Computed values

According to DFT-PBEsol, SiC in Imm2 has a volume of 10.8 Å³ per atom. When SiC (R3m) is measured, the volume is 10.35 Å³/atom (diffraction).
At the PBE+U level, SrMnSnO4 in P212121 shows a largest spin moment on one atom of 4.580 μB.
At the DFT-PBEsol level, PbPSe3 in P2_1/c shows a volume of 25.4 Å³ per atom.
At the DFT-PBE level, Ga6P5As in P3m1 shows a volume of 21.4 Å³ per atom.
According to DFT-PBE, Cd3CTe in Pmmm (1 GPa) (remark: doubtful) has a lattice constant b of 4.349 Å, a shortest distance from C to its first shell of neighbours of 2.175 Å and a longest distance from C to its first shell of neighbours of 2.175 Å.
At the DFT-r2SCAN level, ZrSi2N4 in R3m (remark: doubtful: it includes the strain energy of another functional's geometry) shows a formation energy of -1.04 eV per atom.
According to r²SCAN0, HfZr2TiO8 in P-42m (5 GPa) has a calculated band gap of 6.21 eV.
According to DFT (LDA), tetragonal PbO has a volume of 18.8 Å³ per atom. In experiments on PbO (P4/nmm), the volume is 19.63 Å³/atom (78 K, diffraction).
At the DFT-PBEsol level, GeNiSi in F-43m shows a density of 6.218 g/cm³, a mean distance to the nearest neighbour of 2.400 Å, a lattice constant a of 5.543 Å and a mean distance from the Ge site to its 4 nearest neighbours of 2.400 Å.
At the DFT-PBE level, Al2B2N3P in P3m1 shows a calculated band gap of 0.88 eV.
According to DFT-PBEsol, ZnN2H4Se in P2_1 has a formation energy of -0.33 eV per atom.
At the DFT-PBE level, TmNiB2 in Pnma shows a volume of 11.4 Å³ per atom.